DFT results

tetragonal CdLi2SiTe4 in I-42m, No. 121
functional: HSE06
E_f: -0.63 eV atom⁻¹

orthorhombic Cs3KRb2S6 (cesium potassium rubidium sulfide) in Imm2, No. 44
functional: HSE06
calculated band gap: 2.85 eV

rhombohedral Mg2LuAu2Ga2 intermetallic in R-3m, No. 166
functional: r2SCAN
atomic volume: 19.3 Å³ per atom

Ba2PtCuZn6 in Fm-3m
functional: PBEsol
remark: doubtful
density of states N(E) averaged over approximately EF ± 0.2 eV: 0.620 states/eV per atom

trigonal NiCu5Al4 intermetallic in P3m1, No. 156
functional: HSE06
magnetic moment: 0.11 Bohr magnetons per atom

rhombohedral Mg2IrZnO6 (magnesium iridium zinc oxide) in R3, No. 146
functional: MACE-MPA-0 (machine-learned potential)
GH: 34.76 GPa
VRH-averaged elastic modulus E: 94.79 GPa
elastic stiffness c11: 195.4 GPa
elastic stiffness c12: 100.1 GPa
elastic stiffness c13: 74.87 GPa
elastic stiffness c33: 161.2 GPa

rhombohedral TiV3C3 (titanium vanadium carbide) in R3m, No. 160, +3% equibiaxial strain in (0001)
functional: GAM
atomic volume: 10.4 Å³ per atom

tetragonal Mo3Re5 intermetallic in P4/mmm, No. 123
functional: PBEsol
calculated band gap: 0.00 eV

monoclinic C7H4BrNS in P21, No. 4
functional: rVV10
atomic volume: 12.4 Å³ per atom

monoclinic Sc8FeCu2 intermetallic in C2/m, No. 12
functional: MACE-MPA-0 (machine-learned potential)
bulk modulus B0: 72 GPa

wurtzite gallium arsenide, -3% equibiaxial strain in (11-20)
functional: HSE06
lattice parameter a: 3.932 Å
c lattice constant: 6.395 Å
D_calc: 5.477 g/cm^3
average nearest-neighbor distance: 2.410 Å
shortest bond length from Ga to its first coordination sphere: 2.410 Å
maximum distance from Ga to its first-shell neighbors: 2.438 Å
measured: unstrained GaAs (P63mc): a = 3.989, c = 6.564 Å (powder); unstrained GaAs (cubic, F-43m): density 5.31 g/cm³ (298 K)

monoclinic B3InNP3 in Pm, No. 6
functional: r2SCAN
D_calc: 3.926 g/cm^3
average nearest-neighbor distance: 1.885 Å
lattice parameter a: 5.714 Å
lattice constant b: 2.669 Å
c lattice constant: 7.441 Å
β (conventional cell): 108.7 °

tetragonal LiNa2PSe4 in I-4, No. 82
functional: PET-OMat-S (machine-learned potential)
GH: 7.93 GPa
VRH-averaged elastic modulus E: 21.30 GPa
elastic stiffness c11: 42.50 GPa
elastic stiffness c12: 14.08 GPa
elastic stiffness c13: 18.54 GPa
elastic stiffness c33: 23.20 GPa

rhombohedral TlCrF6 (thallium chromium fluoride) in R-3, No. 148, +0.75% equibiaxial strain in (0001)
functional: SOGGA11-X
magnetic moment: 0.38 Bohr magnetons per atom

tetrataenite (FeNi), ε_[110] = +1.5%, uniaxial
functional: MEAM (force field)
lowest zone-centre optic mode frequency (negative when imaginary): 155.2 cm⁻¹

orthorhombic Al3As4Ga4P3 in Imm2, No. 44
functional: SevenNet-0 (machine-learned potential)
GH: 31.67 GPa
VRH-averaged elastic modulus E: 82.64 GPa
VRH Poisson's ratio: 0.305
empirical-model Hv: 4.782 GPa
longitudinal sound velocity vl (polycrystalline): 5.316 km s⁻¹
polycrystalline shear wave velocity: 2.817 km s⁻¹

tetragonal Pb3Cd2S5 (lead cadmium sulfide) in I4/mmm, No. 139, -1.5% equibiaxial strain in (100)
functional: PET-OMat-S (machine-learned potential)
E_strain: 3.558 meV/atom
mean in-plane normal stress in the tension-positive convention: -1.543 GPa

B20 chromium monogermanide in P213, No. 198, tetrahedral magnetic structure
functional: r2SCAN
magnetic moment: 0.00 Bohr magnetons per atom

hexagonal U3Os2NiAl3 intermetallic in P-62m, No. 189
functional: MACE-MPA-0 (machine-learned potential)
GH: 54.99 GPa
VRH-averaged elastic modulus E: 145.0 GPa
elastic stiffness c11: 195.2 GPa
elastic stiffness c12: 77.51 GPa
elastic stiffness c13: 115.3 GPa
elastic stiffness c33: 203.7 GPa

rhombohedral AlBN2 in R3m, No. 160, lattice fixed to that of GaBN2
functional: r2SCAN
average electron effective mass: 0.43 m₀

TiAg2Pt in P4/mmm
functional: PBEsol+SOC
magnetic moment: 0.25 Bohr magnetons per atom

monoclinic Ti2VMoC4 (titanium vanadium molybdenum carbide) in C2/m, No. 12
functional: PBEsol
Debye temperature from elastic constants: 910.4 K

trigonal InScN2 (indium scandium nitride) in P3m1, No. 156
functional: HSE12s
remark: doubtful: it includes the strain energy of another functional's geometry
relative energy vs. the P-3m1 ordering with 50% heteroatomic pairs: 2.387 meV/atom

monoclinic NiTa2Se6 (nickel tantalum selenide) in C2/m, No. 12, at p = 0.5 GPa
functional: rVV10
calculated band gap: 0.00 eV

monoclinic RuNi2Cu3 intermetallic in Pm, No. 6, +2% equibiaxial strain in (010)
functional: MACE-MPA-0 (machine-learned potential)
E_strain: 9.179 meV/atom
mean in-plane normal stress in the tension-positive convention: 5.987 GPa

monoclinic Sn6S5 (tin sulfide) in C2/m, No. 12, ε_[001] = +1.6%, uniaxial
functional: HSE06
density of states N(E) averaged over approximately EF ± 0.4 eV: 0.227 states/eV per atom

triclinic Zn2HgTe3 (zinc mercury telluride) in P1, No. 1, ε_[001] = +1.2%, uniaxial
functional: PBEsol
atomic volume: 26.9 Å³ per atom

Nb7Mo in I4/mmm
functional: GFN1-xTB (tight binding)
lowest zone-centre optic mode frequency (negative when imaginary): 93.82 cm⁻¹

monoclinic Co6PtNi intermetallic in C2/m, No. 12, ε_[100] = +1.2%, uniaxial
functional: EAM (force field)
E_strain: 0.598 meV/atom
stress along the uniaxial loading direction (positive for tension): 1.440 GPa

TiNi2Au in P4/mmm
functional: r2SCAN
elastic stiffness c13: 173.4 GPa
elastic stiffness c33: 242.6 GPa
elastic stiffness c44: 106.4 GPa
VRH Poisson's ratio: 0.352
longitudinal sound velocity vl (polycrystalline): 4.985 km s⁻¹
polycrystalline shear wave velocity: 2.381 km s⁻¹

tetragonal Re4Fe2PtPd3 intermetallic in P4mm, No. 99
functional: PBEsol
density of states N(E) averaged over approximately EF ± 0.2 eV: 0.994 states/eV per atom
spin polarisation in the vicinity of the Fermi level: 7.29 %
maximum atom-resolved spin moment: 1.867 μ_B

monoclinic HfWO5 (hafnium tungsten oxide) in C2/m, No. 12
functional: r2SCAN
atomic volume: 14.1 Å³ per atom